Crystal, Symmetry, System, Theory, Remark, Average volume per atom [Å³ per atom], observed
tetragonal BaSr₄Ca₄, No. 139, -, DFT-PBEsol, -, 47, -
Zr2AuGa3, R-3m, +2.4% biaxial strain in the (11-20) plane, DFT-PBEsol, -, 18, -
TaPd, P4/nmm, -, PET-OMat-S (machine-learned potential), -, 17, -
orthorhombic VO₂ (vanadium(IV) oxide), No. 63, +0.75% biaxial strain in the (001) plane, DFT (r2SCAN), "doubtful: the run may have ended in a false, metastable or unconverged electronic or spin state", 12, unstrained VO2 (P21/c): volume = 9.79 Å³/atom (diffraction)
PuCl3, P63/mmc, -, DFT (r2SCAN), -, 23, PuCl3 (P63/m): volume = 24.99 Å³/atom (diffraction)
rhombohedral GaS (gallium monosulfide), No. 166, +1.2% uniaxial strain along [11-20], PET-OMAD-S+D3(BJ) (machine-learned potential), -, 20, unstrained GaS (P63/mmc): volume = 21.57 Å³/atom (diffraction)
orthorhombic CeRu₂CP, No. 63, -, DFT (r2SCAN), -, 15, -
monoclinic CrPd₂O₆, No. 12, no spin, rev-vdW-DF2, -, 11, -
tetragonal BeCu₂GeS₄, No. 82, -, DFT-PBEsol, -, 17, -
trigonal Ir₇RhNi₂, No. 156, -1.5% uniaxial strain along [0001], hybrid DFT (HSE06), -, 13, -
monoclinic Hf₂NbSnS₈, No. 10, +2% uniaxial strain along [001], HSE06+D3(BJ), -, 21, -
trigonal V₂CrRuN₄, No. 156, -2.4% uniaxial strain along [1-100], DFT-PBEsol, -, 8, -
orthorhombic PbHg₃SeTe₃, No. 25, -, DFT (r2SCAN), -, 37, -
rhombohedral Sc₅CuSe₆S₂, No. 160, -, hybrid DFT (HSE06), -, 24, -
Pd3Ga, P63/mmc, -, HISS, -, 15, -
tetragonal CSn₄, No. 141, -, DFT-PBEsol, -, 26, -
CdPbTe2, P4/mmm, -, DFT (r2SCAN), -, 32, -
orthorhombic Cu₂SnTe₃, No. 44, -, r²SCAN+D3(BJ), -, 28, -
orthorhombic MgHgZn₃Se₅, No. 44, -, DFT-PBEsol, -, 24, -
tetragonal Ga₉SnBi₂, No. 123, -, DFT-PBEsol, -, 21, -
trigonal Ba₃Mg₂Cu₂Bi₄, No. 164, +2% biaxial strain in the (0001) plane, DFT-PBEsol, -, 32, -
rutile ruthenia, -, +0.5% biaxial strain in the (110) plane, GFN1-xTB (tight binding), -, 11, unstrained RuO2 (P42/mnm): volume = 10.46 Å³/atom (diffraction)
cotunnite (plumbous chloride), -, -, DFT (r2SCAN), -, 27, volume = 25.91 Å³/atom (diffraction)
monoclinic IrBi₂, No. 12, -, SevenNet-l3i5 (machine-learned potential), -, 26, -
monoclinic NbWGe₂Si₂, No. 12, -, PET-MAD-S 1.6 (machine-learned potential), -, 15, -
ZrTeHI, R3m, -, r²SCAN+D3(BJ), -, 23, -
CrCo7, P4/mmm, -, DFT-PBEsol, doubtful, 10, -
hexagonal LaB₄C₄, No. 187, -1.2% biaxial strain in the (0001) plane, DFT-PBEsol, -, 13, -
Na3AlF6, I4/mmm, at 20 GPa, hybrid DFT (HSE06), -, 11, Na3AlF6 (P21/c) at ambient pressure: volume = 11.72 Å³/atom (diffraction)
monoclinic AgRbK₂Cl₄, No. 10, -, PET-MAD-S 1.6 (machine-learned potential), -, 30, -
trigonal HfZrVSe₆, No. 156, -, PET-OMat-S (machine-learned potential), -, 24, -
tetragonal Ca₂Ti₂O₅, No. 123, -, LAK, -, 12, -